DFT results

FeSi in Pm-3m, Ge substituting for Si, 1 in 16; r2SCAN; a 2.736 angstrom; average nearest-neighbor distance at the 8-coordinate dopant site 2.392 angstrom; ΔV/V (per-atom volumes) 0.959 %
Ru-Rh compound Ru2Rh in P-3m1, no. 164; r2SCAN; a 2.702 angstrom; unit-cell parameter c 12.88 angstrom; density 12.44 g cm⁻³; average nearest-neighbor distance 2.633 angstrom; min. internuclear distance 2.625 angstrom
As4Si2Sn in P-42m, no. 111, indium-for-tin substitution (InSn), substitution level 1/4; r2SCAN; a 5.348 angstrom; unit-cell parameter c 5.837 angstrom; average nearest-neighbor distance at the 4-coordinate dopant site 2.638 angstrom; ΔV/V (per-atom volumes) -0.060 %
K2MoO2S2 in C2/c, no. 15, tellurium-for-sulfur substitution (TeS), substitution level 1/8; r2SCAN; a 11.34 angstrom; b-axis lattice constant 7.119 angstrom; unit-cell parameter c 9.905 angstrom; mean separation between the doped site and its nearest neighbour (NN) 2.567 angstrom; ΔV/V (per-atom volumes) 3.357 %
Cl3H2ILa2 in P3m1, no. 156, bromine-for-chlorine substitution (BrCl) (site 2 of 3), substitution level 1/12; HSE06+D3; a 4.080 angstrom; unit-cell parameter c 13.97 angstrom; average nearest-neighbor distance at the 6-coordinate dopant site 3.053 angstrom; ΔV/V (per-atom volumes) 0.778 %
ZnBi2F8 in C2/m, O substituting for F (next to 1 Bi and 1 Zn), 1 in 32; HSE06; a 9.925 angstrom; b-axis lattice constant 7.308 angstrom; unit-cell parameter c 4.830 angstrom; average nearest-neighbor distance at the 2-coordinate dopant site 2.085 angstrom; ΔV/V (per-atom volumes) 0.364 %
CoO8Cl2 in R-3; r2SCAN+rVV10; a 4.782 angstrom; unit-cell parameter c 20.87 angstrom; density 3.107 g cm⁻³; average nearest-neighbor distance 1.499 angstrom; mean layer spacing 6.957 angstrom [measured: CoO8Cl2 (R-3m): density = 2.95 g/cm³]
Ti6C2O in P42/mnm, B substituting for C, 12.5% B; r2SCAN; a 4.997 angstrom; unit-cell parameter c 9.281 angstrom; average nearest-neighbor distance at the 6-coordinate dopant site 2.160 angstrom; ΔV/V (per-atom volumes) 0.855 %
ZrRhAs in F-43m; r2SCAN; a 6.075 angstrom
As10B23Hg2P10Sb5 in C2, no. 5, dopants on mutually distant sites; r2SCAN; a 10.73 angstrom; b-axis lattice constant 24.73 angstrom; unit-cell parameter c 7.605 angstrom; minimum distance between the two mercury atoms 4.830 angstrom
VTe2 in P-6m2; rVV10; a 3.672 angstrom; unit-cell parameter c 27.10 angstrom
SmMoO4Cl in C2/m; PBEsol; a 10.34 angstrom; b-axis lattice constant 7.404 angstrom; unit-cell parameter c 6.884 angstrom; β (conventional cell) 106.9 deg [measured: a = 10.35, b = 7.36, c = 6.91 Å (diffraction, on the paper's own axes)]